Calculated properties

When Y₅NiS₄ (#12) is calculated with r2SCAN+rVV10, the volume is 21.2 Å³ per atom.

When Tm₂TiO₅ (#62) is calculated with the free ion's multiplets, the free f ion's effective moment at 300 K is 7.6 μB.

When SrPd₃Bi₂ (#12) is calculated with r2SCAN, the bulk modulus is 71 GPa.

When Li₃GaGeO₅ (#33) is calculated with r2SCAN, the magnetic moment is 0.00 μB per atom.

When Mg₈Sc₁₅InO₃₂ (#166) is calculated with r2SCAN0, the formation energy is -3.54 eV per atom.

When Y₂Zr₂N₃ (#12) is calculated with PBEsol, the volume is 15.1 Å³ per atom.

We ran r2SCAN+rVV10 on Ga₂BiSb (#122) and found that its Debye mean of the sound speeds is 2.36 km/s, its highest sound speed in any direction is 3.93 km/s, its lowest sound speed in any direction is 1.77 km/s, its acoustic impedance of a polycrystal is 24.2 MRayl and its least lattice thermal conductivity at 300 K by Cahill's model is 0.44 W/(m K).

We ran r2SCAN on the (210) facet of Ni₃PtGe₄ (#11) (no spin) and found that its surface energy is 1.33 J/m².

When the (001) surface of Sr16Ru15O48 (P-1) is calculated with r2SCAN, the surface energy is 1.16 J/m².

We ran r2SCAN+rVV10 on half-Heusler TiNiSb and found that its bulk modulus is 138 GPa.

We ran r2SCAN on the (10-11) facet of BaPdTeO₆ (#149) (remark: may be polar) and found that its surface energy is 1.02 J/m².

We ran r2SCAN+rVV10 on Zr2Zn3Al (R-3m) and found that its density is 6.75 g/cm³, its energy above competing phases is 1 meV/atom, its cohesive energy is 3.91 eV/atom and its states at Fermi level is 0.43 per eV per atom.

When CaAsI (#11) is calculated with r2SCAN, the bulk modulus is 20 GPa.

When the (116) facet of Ni₅Zn₂Si (#139) (no spin) is calculated with r2SCAN, the work function is 4.64 eV.

We ran HSE06 on SrPrCuSe3 (Pnma) (remark: 4f levels left out) and found that its calculated least direct gap is 1.80 eV and its calculated band gap with spin-orbit coupling is 1.73 eV.

When Sr3MnTi2O9 (P-3m1) is calculated with r2SCAN, the volume is 11.6 Å³ per atom.

Experimentally, MgS (Fm-3m) has a volume of 17.61 Å³/atom (diffraction). When niningerite (MgS) is calculated with r2SCAN+rVV10, the volume is 17.5 Å³ per atom.

In experiments on ThIr2 (Fd-3m), the band gap is 0 eV (a metal, no gap). We ran r2SCAN on ThIr2 (Fd-3m) and found that its calculated band gap is 0.00 eV.

When the (110) facet of ordered Hg₀.₂₅Zn₀.₇₅S (#31) is calculated with r2SCAN+rVV10, the surface energy is 0.54 J/m².

We ran r2SCAN on the (201) facet of Li₂Cd₂O₃ (#12) and found that its surface energy is 0.53 J/m².

When Co₂AlSi₂ (#164) is calculated with r2SCAN, the volume is 12.0 Å³ per atom.

When HfTi₂C₃ (#164) is calculated with r2SCAN, the mean surface energy of the equilibrium shape is 1.758 J/m², the share of the equilibrium shape on its main form of face is 100 %, the flatness of the equilibrium shape is 1, the elongation of the equilibrium shape is 1, the sphericity of the equilibrium shape is 0.81 and the formation energy of a 5 nm particle is -0.793 eV per atom.

When γ-MgAgSb is calculated with r2SCAN, the density is 6.12 g/cm³, the energy above competing phases is 20 meV/atom, the cohesive energy is 2.64 eV/atom and the states at Fermi level is 0.13 per eV per atom.

We ran HSE06 on KGe3As3 (Pnma) and found that its calculated least direct gap is 1.30 eV and its calculated band gap with spin-orbit coupling is 1.16 eV.

When CaLa₂Te₄ (#122) is calculated with r2SCAN+rVV10, the magnetic moment is 0.00 μB per atom.

When FeGa₄Al (#140) is calculated with r2SCAN, the bulk modulus is 88 GPa.

When YBi₁₅O₂₄ (#6) is calculated with derived from HSE06, and from the study of self-trapping (r2SCAN, with the carrier's self-interaction removed), with any spin-orbit correction, the calculated band gap, with any spin-orbit shift, less the depth of the self-trapped hole's level is 1.08 eV.

When the (102) facet of PrAgSb₂ (#129) is calculated with RPBE, the adsorption energy of H by RPBE is 0.04 eV.

We ran r2SCAN on Nb₂Te (#12) and found that its density is 8.28 g/cm³, its energy above competing phases is 19 meV/atom, its cohesive energy is 5.37 eV/atom and its states at Fermi level is 0.51 per eV per atom.

We ran r2SCANh on HgCd₇Ga₈P₈S₈ (#1) and found that its magnetic moment is 0.00 μB per atom.

Measurements on Tl2Hg3Te4 (C2/c) find an optical gap of 0.9 eV (at an unstated temperature). We ran HSE06 on Tl₂Hg₃Te₄ (#15) and found that its calculated least direct gap is 1.31 eV and its calculated band gap with spin-orbit coupling is 1.12 eV.

We ran r2SCAN on Mo15S19 (P63/m) (remark: the magnetic order is undecided) and found that its largest atomic moment is 0.07 μB, its magnetisation is 0.01 T, its size of the spin polarisation at Fermi level is 17 % and its lead of parallel spins over the best other order is 1 meV per magnetic atom.